With TPSS, we obtain for NaAgBr2 [#156] (same cell size and shape as NaAgCl2) a calculated bandgap energy of 2.1 eV.
With PBE, we obtain for polar orthorhombic zirconia a calculated bandgap energy of 3.7 eV. When ZrO2 (phase not stated) is measured, the band gap is 5.8 eV (indirect).
With PBE0, we obtain for Hf4SSe6Te [Pm] (+2.4% biaxial strain in the (001) plane, other dimensions held) a calculated bandgap energy of 1.3 eV.
Calculations on Ga2S2Te [#109] (at 4 GPa) with HSE06@PBE yield a calculated bandgap energy of 2.5 eV.
Calculations on SnMoS4 [#156] with AM05 yield a calculated bandgap energy of 0.0 eV.
Calculations on Ge5Si [P-3m1] with r²SCANh yield a calculated bandgap energy of 0.7 eV.
With PBEsol, we obtain for HfNb3Si4 [#47] (at 16 GPa) a calculated bandgap energy of 0.0 eV.
With HSE06, we obtain for sodium niobate (NaNbO3) [#160] ((0001) plane strained biaxially by +1.5%) a calculated bandgap energy of 3.8 eV. As measured, unstrained NaNbO3 (perovskite, Pbcm) has a band gap of 3.3 eV.
With rSCAN, we obtain for NaLiBi2O6 [#146] a calculated bandgap energy of 0.9 eV.
Calculations on zinc metasilicate (ZnSiO3) [#72] ((100) plane strained biaxially by +2%) with r²SCAN yield a calculated bandgap energy of 3.9 eV.
With PBE0@PBE, we obtain for ordered Ga0.75Al0.25Sb [#38] (-1% axial strain in the [010] direction) a calculated bandgap energy of 1.6 eV.
With HSE06, we obtain for AgTlTe [#62] a calculated bandgap energy of 1.1 eV.
With LDA, we obtain for Mn2NiGaAl4 [#47] a calculated bandgap energy of 0.0 eV.
With GW (G0W0@PBE), we obtain for ordered Mg0.25Zn0.75O [#6] a calculated bandgap energy of 2.4 eV. As measured, Mg0.25Zn0.75O (alloy, P63mc) has a band gap of 3.83 eV (film, optical absorption).
With PBE, we obtain for Hf2Zr2C3P [#166] a calculated bandgap energy of 0.0 eV.
With PBEsol, we obtain for Hf2ZrSiO8 [#119] ((001) in-plane biaxial strain of +1.5%, no out-of-plane cell relaxation) a calculated bandgap energy of 4.2 eV.